Q: What does r2SCAN+SOC give for Ta3Ru4Zn intermetallic (No. 166)?
A: The volume is 15.1 Å³ per atom.

Task: estimate the MACE-MPA-0+D3(BJ) (machine-learned potential) result for orthorhombic SiS2.
Answer: volume 24.2 Å³ per atom
Experiment gives it a volume of 24.65 Å³/atom (diffraction).

Q: What does PET-OMat-S (machine-learned potential) give for PbGe2Si5 (No. 25) (pressurized to 2 GPa)?
A: The volume is 22.8 Å³ per atom.

Q: What does PBEsol give for the platinum telluride PtTe2 (No. 164) (-1% (0001) biaxial strain) (remark: doubtful: it relaxed to a cell whose proportions differ from the given one's by over 8%)?
A: The volume is 23.9 Å³ per atom.
Experimentally, unstrained PtTe2 (P-3m1) has a volume of 24.43 Å³/atom (diffraction).

Task: estimate the r2SCAN result for La6C2SnSb (No. 225).
Answer: volume 28.2 Å³ per atom

Task: estimate the PET-OMat-S (machine-learned potential) result for the titanium niobium nitride TiNbN (No. 129).
Answer: volume 12.9 Å³ per atom

Task: estimate the PBEsol result for PbSiO3 (No. 221).
Answer: volume 10.2 Å³ per atom
When PbSiO3 (P2/c) is measured, the volume is 14.93 Å³/atom (diffraction).

Task: estimate the PET-OMat-S (machine-learned potential) result for K3In2Br5 (I4/mmm) (-2.4% biaxial strain in the (100) plane).
Answer: volume 36.6 Å³ per atom

Task: estimate the r2SCAN result for In2Ga2N3As (No. 156) (-0.8% axial strain in the [0001] direction).
Answer: volume 16.1 Å³ per atom

Q: What does HSE06 give for ordered Cu2ZnSi0.5Ge0.5S4 (No. 5) (+2% axial strain in the [010] direction)?
A: The volume is 18.7 Å³ per atom.

Task: estimate the r2SCAN+rVV10 result for CH8N4O4S (No. 2) (pressurized to 1 GPa).
Answer: volume 8.0 Å³ per atom

Q: What does PET-MAD-S 1.6 (machine-learned potential) give for LiScTaCoCu2Al3 (No. 6) (+1.6% (001) biaxial strain)?
A: The volume is 15.3 Å³ per atom.

Q: What does rev-vdW-DF2 give for TiSTe (P3m1)?
A: The volume is 23.1 Å³ per atom.

Task: estimate the LDA result for CTe2 (No. 64) (remark: doubtful: it relaxed to a cell whose proportions differ from the given one's by over 8%).
Answer: volume 26.4 Å³ per atom

Q: What does PBEsol give for Sc4ZrFe5 (P4/mmm) (at 4 GPa)?
A: The volume is 14.3 Å³ per atom.

Task: estimate the BEEF-vdW result for V3Cr4 intermetallic (No. 148) (pressurized to 5 GPa).
Answer: volume 12.0 Å³ per atom

Task: estimate the MS-B86bl result for Hf3Rh intermetallic (No. 223).
Answer: volume 19.0 Å³ per atom

Q: What does PBEsol give for the bismuth telluride BiTe (No. 225) (+1.5% (001) biaxial strain)?
A: The volume is 33.4 Å³ per atom.
When unstrained BiTe (Fm-3m) is measured, the volume is 33.85 Å³/atom (diffraction).

Q: What does PBEsol give for the sodium nickel tin oxide Na2NiSnO4 (No. 10) (parallel (FM) spin order)?
A: The volume is 11.2 Å³ per atom.

Q: What does rev-vdW-DF2 give for ordered MoS0.5Se1.5 (No. 156) (-1.5% (0001) biaxial strain)?
A: The volume is 19.3 Å³ per atom.

Q: What does PET-OMat-S+D3(BJ) (machine-learned potential) give for CsK2RhO2 (I4/mmm)?
A: The volume is 23.4 Å³ per atom.

Task: estimate the r2SCAN result for PdCuPTe2 (No. 36).
Answer: volume 21.9 Å³ per atom

Q: What does PBEsol give for Re3Pt12Cu intermetallic (No. 123)?
A: The volume is 14.7 Å³ per atom.

Task: estimate the r2SCAN+D3(BJ)-ATM result for the tantalum palladium silicide TaPd5Si (No. 123).
Answer: volume 15.1 Å³ per atom

Q: What does PBEsol give for the iron manganese selenide FeMnSe3 (No. 36)?
A: The volume is 16.0 Å³ per atom.

Q: What does HSEsol give for Cu4AgAl5 (P4/mmm) (-2.4% uniaxial strain along [110]) (remark: doubtful: it relaxed to a cell whose proportions differ from the given one's by over 8%)?
A: The volume is 13.6 Å³ per atom.

Q: What does r2SCAN give for rhombohedral Al4C3?
A: The volume is 11.4 Å³ per atom.
In experiments on it, the volume is 11.42 Å³/atom (diffraction).

Q: What does PET-OMat-S (machine-learned potential) give for ordered SrMg0.25Zn0.75Ge (No. 44)?
A: The volume is 25.8 Å³ per atom.

Task: estimate the HSE06 result for ordered RbMg0.5Hg0.5F3 (No. 225).
Answer: volume 16.0 Å³ per atom

Task: estimate the PBEsol result for ordered Si0.375Ge0.625 (No. 160) (-1.5% (0001) biaxial strain).
Answer: volume 21.1 Å³ per atom

Q: What does MACE-MPA-0 (machine-learned potential) give for the scandium iron carbide ScFeC2 (No. 38)?
A: The volume is 10.6 Å³ per atom.

Q: What does CHGNet 0.3.0 (machine-learned potential) give for MgVF6 (P4/mmm) (P4/mmm order with 67% unlike pairs)?
A: The volume is 14.8 Å³ per atom.